crystal; space group; method; V/N [Å3/atom]; experiment
Bi16Te3; R-3m; r2SCAN+rVV10; 35.3; -
Co6 Fe1; C2/m, #12; r²SCAN; 11.1; -
Ru; Fm-3m, #225; r²SCAN; 13.6; Ru (P63/mmc): volume 13.55 Å³/atom (diffraction)
Bi2Sn3Te6; R-3m; HSEsol; 32.3; -
Cr3AlC2 MAX phase; -; GGA-PBEsol; 10.0; -
Cl12 Pb7 Se1; R-3, #148; r2SCAN+rVV10; 34.1; -
Bi1 F1 Mn1 Sr1; P4/nmm, #129; r²SCAN; 23.1; -
Li1 Sn2 Te3; P-3m1, #164; r2SCAN+rVV10; 28.7; -
Zr2InC MAX phase; -; r²SCAN; 18.4; -
Ti1 W1; Pm-3m, #221; r²SCAN; 15.8; -
Bi1 F1 O6 Ta2; Imma, #74; r²SCAN; 14.3; -
Hg2Sb2O7 pyrochlore; -; r2SCAN+rVV10; 12.7; -
Y4Bi3Te; I4/mmm; rev-vdW-DF2; 30.5; -
antifluorite Na2Te; -; r²SCAN; 32.1; volume 32.60 Å³/atom (diffraction)
CdSbSe2Cl; Pnma; r2SCAN+rVV10; 25.5; -
Fe2 Ni7; P-31m, #162; r²SCAN; 10.8; -
Ca1 Cu2; Fd-3m, #227; r²SCAN; 17.2; -
Ga1 Na6 Nb3 O24 Si6; P1, #1; r²SCAN; 12.6; -
Cu3 Sn1; P63/mmc, #194; r²SCAN; 14.0; Cu3 Sn1 (Cmcm): volume 14.28 Å³/atom (293 K, diffraction)
Ca1 F4 Zn1; I41/a, #88; PBE0; 13.0; volume 13.00 Å³/atom (diffraction)
Mg1 Mo1 N2; P63/mmc, #194; HSE; 9.5; volume 9.68 Å³/atom (298 K, diffraction)
O12 Te3 W1; R-3, #148; r2SCAN+rVV10; 11.5; -
antiperovskite Mg3AsN; Pm-3m; r²SCAN; 14.9; -
half-Heusler YPtBi; -; GGA-PBEsol; 24.5; -